Calculated properties

HfSn3Se8 in P-1, P substituting for Se (site 1 of 4), 1 in 16 by LDA (remark: doubtful) → net spin magnetisation per cell 0.209 μB, largest single-site spin moment (m_max) 0.093 μB
L12 TaCo3 in Pm-3m, W_Ta center, substituted fraction x = 1/8 by r2SCAN → substitution energy E_sub 0.7 eV
BaSi7P10 in P1, Te_P center (site 3 of 10), substituted fraction x = 1/20 by LDA (remark: doubtful: it includes the strain energy of another functional's geometry) → substitution energy E_sub 1.1 eV
GeS2 (germanium disulfide) in P42/nmc, Se_Ge center, substituted fraction x = 1/8 by GW (G₀W₀@r2SCAN) → calculated max. energy gap near E_F 2.269 eV, calculated ε(lowest unoccupied) − ε(highest occupied) 2.269 eV [measured: undoped GeS2 (amorphous, glass): optical gap = 3.2 eV (approximate)]
Li2BaCaP2 in P-3m1, (11-20) facet, 8.8 Å thick layer by SCAN+rVV10 → calculated VBM–CBM gap 1.4 eV
AgNCO in Cmcm by HISS → calculated max. energy gap near E_F 3.909 eV, calculated ε(lowest unoccupied) − ε(highest occupied) 3.909 eV [measured: optical gap = 4.0 eV (optical)]
Sc3TiIr4 in P4/mmm, (110) facet, 4.4 Å thick layer by r2SCAN → near-Fermi-level density of states (DOS, window half-width ≈ 0.2 eV) 0.564 states/eV per atom
LaRhGe2 in Cmcm by PBEsol → volume per atom 20 Å3/atom